VRb2NCl5 (space group I4/mmm) was studied in r²SCAN+rVV10, where its ρ equals 2.86 g cm⁻³, its decomposition energy (negative if stable) equals 37 meV atom⁻¹ and its cohesive energy (E_coh) equals 3.80 eV per atom.
Within r²SCAN+rVV10, ordered Hg0.5Cd0.5Se (space group P-4m2) is found to have a magnetic moment of 0.00 μ_B/atom.
indium niobate (space group Pnc2) was studied in r2SCAN, where its ρ equals 6.19 g cm⁻³, its decomposition energy (negative if stable) equals 24 meV atom⁻¹ and its cohesive energy (E_coh) equals 5.85 eV per atom.
lead hexafluorozirconate (space group Ama2) was studied in PBE, where its ρ equals 3.30 g cm⁻³, its decomposition energy (negative if stable) equals 31 meV atom⁻¹ and its cohesive energy (E_coh) equals 5.24 eV per atom. Experiment gives PbZrF6 (Cmme) a density of 5.9 g/cm³.
V3MgO6 (space group P1) (element: V) was studied in PBEsol+U+V (U and V by linear response), where its DFT+U+V bandgap Eg (PBEsol functional) equals 2.52 eV.
Si7B (space group I-42m) was studied in PBE, where its mean atomic volume equals 18.2 Å^3/atom.
AlSiTe3 (space group P-31m) was studied in r²SCAN+rVV10, where its ρ equals 4.99 g cm⁻³, its decomposition energy (negative if stable) equals -26 meV atom⁻¹ and its cohesive energy (E_coh) equals 3.54 eV per atom.
Within PBE, HoAu3 (space group Pmma) is found to have a K0 of 107 GPa.
ReFeCoO6 (space group P4_2nm) was studied in r²SCAN+U, where its mean atomic volume equals 10.7 Å^3/atom.
Within r²SCAN+rVV10, Ba4HgCdP4 (space group Cm) is found to have a magnetic moment of 0.00 μ_B/atom.
PdLaGe3 (space group I4mm) was studied in r2SCAN, where its mean atomic volume equals 20.3 Å^3/atom.
Within r2SCAN, Fe2P-type NiCoP is found to have a mean atomic volume of 10.5 Å^3/atom.
Within r2SCAN, ordered CuIn0.5Al0.5S2 (space group I-4) is found to have a theoretical electronic band gap of 1.17 eV.
Within r²SCAN+U, TiHg2NaF6 (space group P-1) is found to have a ρ of 5.52 g cm⁻³ and a decomposition energy (negative if stable) of 14 meV atom⁻¹.
Ni2Co2CeSi (space group Amm2) was studied in r2SCAN, where its E_f equals -0.33 eV per atom.
Ni3Ti (space group P6_3/mmc) was studied in r2SCAN, where its E_f equals -0.46 eV per atom. Experimentally, Ni3Ti (hexagonal, P63/mmc) has a formation enthalpy of -139.3 kJ/mol (298 K).
PbMg2F6 (space group P4/mmm) was studied in HSE06, where its E_f equals -3.22 eV per atom.
Mo2W2CsCl13 (space group C2) was studied in r²SCAN+U+rVV10, where its ρ equals 4.12 g cm⁻³.
NaYS2 (space group R-3m) (compare: mixture) was studied in LDA, where its volume V calculated within the local density approximation (LDA) equals 21.23 Å^3/atom and its formation energy in the local density approximation equals -1.941 eV per atom. When it is measured, the volume is 22.49 Å³/atom (302 K, diffraction).
Within HSE06, RbCsSe (space group F-43m) is found to have a theoretical minimum vertical gap between the valence and conduction bands of 3.16 eV.
Within PBE, Ti3W2Si3 (space group P63/mcm) is found to have an E_f of -0.57 eV per atom.
Within r²SCAN+rVV10, CsC8P (space group P-1) is found to have a ρ of 3.01 g cm⁻³ and a cohesive energy (E_coh) of 6.64 eV per atom.
Within r2SCAN, MnGd2C4 (space group I222) is found to have a mean atomic volume of 13.6 Å^3/atom.
Within HSEsol, YKTe2 (space group R-3m) is found to have a theoretical minimum vertical gap between the valence and conduction bands of 2.97 eV, a ρ of 4.62 g cm⁻³ and a decomposition energy (negative if stable) of -148 meV atom⁻¹.
Within optB86b-vdW, Pt2Te3 (space group R-3m) is found to have a mean atomic volume of 26.0 Å^3/atom. In the lab, it shows a volume of 23.54 Å³/atom (diffraction).
Within r2SCAN, double perovskite RuLuBa2O6 is found to have an energy liberated on incorporation of CO2 of 1.39 eV per molecule and a relative mass taken up as CO2 in the first step of 10.2 %.
NaLiMn2F6 (space group Pc) was studied in r2SCAN, where its mean atomic volume equals 12.0 Å^3/atom.
Gd2CeAs3 (space group P-3m1) was studied in r2SCAN (remark: the magnetic order is undecided), where its maximum on-site magnetic moment equals 7.04 Bohr magnetons, its magnetization equals 0.00 T, its absolute value of the spin polarization at EF equals 0.0 % and its energy of the lowest non-ferromagnetic order relative to the ferromagnetic state equals -3 meV per magnetic atom.
Within r2SCAN, Pd6LuCaGe (space group P2_1/m) is found to have an E_f of -0.80 eV per atom.
Within r2SCAN, KLuSe2 (space group R-3m) is found to have a K0 of 42 GPa.
LuMoN3 (space group R3c) was studied in r²SCAN+rVV10, where its ρ equals 8.59 g cm⁻³, its decomposition energy (negative if stable) equals 75 meV atom⁻¹ and its cohesive energy (E_coh) equals 6.08 eV per atom.
Within r2SCAN, HgGa2GeP4 (space group I-42m) is found to have a magnetic moment of 0.00 μ_B/atom.